Computed values

SrCu2O2 (space group I41/amd) by DFT-r2SCAN -> atomic volume 14.6 Å³/atom
Sr2MoO4 (space group I4/mmm) by r2SCAN+U -> atomic volume 14.5 Å³/atom
TiAsTe (space group Immm) by DFT-PBE -> atomic volume 20.5 Å³/atom; vs measured: volume 20.00 Å³/atom (153 K, diffraction)
monoclinic Rb2NaVI6 (space group C2/m) by r2SCAN+rVV10 -> atomic volume 39.4 Å³/atom
SrP2O6 (space group C2) by DFT-r2SCAN -> atomic volume 14.3 Å³/atom; vs measured: SrP2O6 (P21/c): volume 13.76 Å³/atom (diffraction)
tetragonal NiPd2Hg (space group P4/mmm) by DFT-r2SCAN -> atomic volume 15.2 Å³/atom
orthorhombic Ra2CdAs2 (space group Ibam) by r2SCAN+rVV10 -> atomic volume 34.5 Å³/atom
monoclinic Ag2PdCl4 (silver tetrachloropalladate) (space group C2/m) by HSEsol -> atomic volume 23.0 Å³/atom; vs measured: Ag2PdCl4 (Cmce): volume 23.43 Å³/atom (diffraction)
hexagonal Ta2CS (space group P63/mmc) by r2SCAN+rVV10 -> atomic volume 13.5 Å³/atom
orthorhombic MnPt15Al4 (space group Cmmm) by DFT-r2SCAN -> atomic volume 15.3 Å³/atom
trigonal Cr2V3Se6 (space group P312) by DFT-r2SCAN -> atomic volume 19.1 Å³/atom
TbSI (space group Pca21) by DFT-PBE -> atomic volume 29.0 Å³/atom